- zinc monoselenide, (112̄0)-oriented slab, approximately 8 Å thick: PBE a-axis length 6.646 Å, unit-cell edge length b 7.011 Å, avg. NN distance r_NN 2.422 Å, thickness between the outermost atoms 6.387 Å
- alpha-thorium disilicide, La_Th center, La doping level: 25%: r²SCAN a-axis length 4.188 Å, lattice parameter c 14.23 Å, ⟨d⟩ from the doped site to its 12 NNs 3.192 Å, volume change per atom 1.270 %
- CuS2 in Pa-3, Se substituting for S, 6.25% Se: r²SCAN a-axis length 5.807 Å, mean dopant–nearest-neighbour distance 2.162 Å, volume change per atom 1.196 %
- Hf2ZrS6 in P-3m1: r²SCAN+D3(BJ) a-axis length 3.644 Å, lattice parameter c 17.60 Å
- trigonal GeSi₁₁ in P3m1, trigonal: PBE a-axis length 3.873 Å, lattice parameter c 19.18 Å
- orthorhombic NaCdSb in Pnma, orthorhombic, Cu_Cd center, 1 in every 8 substituted: r²SCAN a-axis length 7.919 Å, unit-cell edge length b 4.694 Å, lattice parameter c 8.433 Å, ⟨d⟩ from the doped site to its 4 NNs 2.735 Å, volume change per atom -2.999 %
- TiP-type zirconium monoarsenide: PBE a-axis length 3.834 Å, lattice parameter c 12.95 Å [experimental value: a = 3.805 Å (powder X-ray diffraction)]
- trigonal GeSi₂ in P3m1, trigonal: PBEsol a-axis length 3.896 Å, lattice parameter c 9.511 Å